Computed values

| compound | space group | case | expt. | theory | remark | volume [Å³/atom] |
|---|---|---|---|---|---|---|
| Li2Sr3V4O13 | I4/mmm | - | - | PBE+U | - | 11.2 |
| GaSnP2 | R-3m | at 7.5 GPa | - | r2SCAN | - | 17.6 |
| nickeline (NiAs) | - | pressurized to 10 GPa | NiAs (P63/mmc) at ambient pressure: volume = 14.07 Å³/atom (diffraction) | PBEsol | - | 13.2 |
| TlPd$_{5}$Se | P4/mmm | - | - | LDA | - | 16.0 |
| ZrSiTe | P4/nmm | - | volume = 21.66 Å³/atom (295 K, diffraction) | PBE | doubtful: it relaxed to a cell whose proportions differ from the given one's by over 8% | 23.1 |
| InAl2AsBi2 | Cm | - | - | PBE | - | 31.9 |
| ZrPbO$_{3}$ | P4mm | - | ZrPbO3 (Pbam): volume = 14.25 Å³/atom (300 K, diffraction) | PBE | - | 15.0 |
| TiPbLiH$_{6}$ | F-43m | +2% biaxial strain parallel to (001) | - | PET-OMat-S (machine-learned potential) | - | 12.0 |